When Sn (α (gray tin), Fd-3m) is measured, the band gap is 0.0 eV (zero-gap). We ran rSCAN on hexagonal diamond Sn in P63/mmc and found that its calculated band gap is 0.0 eV. We ran HSE06@PBE on the (10-10) In₃AlGa₂P₃As₃ surface in P31m (12.3-Å-thick slab) and found that its calculated band gap is 1.6 eV. We ran rev-vdW-DF2 on GaB₅As₆ in Cm and found that its calculated band gap is 0.5 eV. In the lab, bulk KSrCO3F (P-6m2) shows an optical gap of 6.36 eV (single crystal, UV transmission cut-off wavelength). We ran PBE on the (11-20) KSrCO₃F surface in P-6m2 (13.1-Å-thick slab) and found that its calculated band gap is 3.6 eV. Measurements on Ag (Fm-3m) find a band gap of 0 eV (a metal, no gap). We ran PBE+D3(BJ) on silver in C2/m and found that its calculated band gap is 0.0 eV. We ran PBE0@PBE on the (11-20) wurtzite tin carbide surface (d_slab = 3.5 Å, hydrogen termination) and found that its calculated band gap is 5.4 eV. Experimentally, SnSe2 (P-3m1) has a band gap of 1.03 eV. When 1T-tin diselenide in P-3m1 is calculated with LDA (VWN), the calculated band gap is 0.2 eV. As measured, bulk WP (B31, Pnma) has a band gap of 0 eV (a metal, no gap). We ran PBE on the (100) MnP-type tungsten phosphide surface (5.7-Å-thick slab) and found that its calculated band gap is 0.0 eV. We ran PBEsol on ordered Ni₃Ge₀.₅Si₀.₅ in P4/mmm and found that its calculated band gap is 0.0 eV. When GeC₅Si₂ in Cm is calculated with HSE06@PBE, the calculated band gap is 2.0 eV. When the (11-20) YSc₂AlN₄ surface in R3m (6.4-Å-thick slab) is calculated with LDA, the calculated band gap is 1.2 eV. When ordered Mg₀.₅Hg₀.₅Se in P3m1 is calculated with LDA, the calculated band gap is 0.2 eV.